## RbO3Br (R3m), (11-20) surface, 12.3 Å film
PBE0@PBE results
calculated bandgap: 6.44 eV

## lead tetrafluoride (PbF4) (I4/mmm, no. 139)
HSE06@PBE results
calculated bandgap: 3.89 eV

## K2PbPCl (Cmmm, no. 65)
HSE06 results
remark: doubtful: the step to a band edge, which was taken from another method's bands, may not hold here
calculated bandgap: 0.00 eV

## ordered BiSbSe0.5STe1.5, 2D sheet
HSE06 results
calculated bandgap: 1.00 eV

## demicheleite-(I) (BiSI) (Pnma), (010) surface, 6.2 Å film
HSE06@PBE results
calculated bandgap: 2.34 eV
observed: bulk BiSI (Pnma): band gap 1.59 eV

## ZrSnSe4 (C2/m), sheet, 4 layers
r²SCAN results
calculated bandgap: 0.00 eV

## ordered In0.8Al0.2P0.8Sb0.2 (I-4, no. 82)
PBEsol+D3 results
calculated bandgap: 0.91 eV

## Cd5S4Se (Imm2)
PBE0@PBE results
calculated bandgap: 2.52 eV

## Ca2Sb (I4/mmm, no. 139), (100) facet, 9.4 Å thick
GGA-PBEsol results
calculated bandgap: 0.00 eV

## TiSnS4 (Imma, no. 74), (110) facet, 5.0 Å thick
HSE06 results
calculated bandgap: 1.60 eV

## Na4GeO3 (Cc, no. 9)
PBE0@PBE results
calculated bandgap: 3.51 eV

## ordered ScAl0.5Ga0.5O3 (R3, no. 146)
HSE06 results
calculated bandgap: 6.59 eV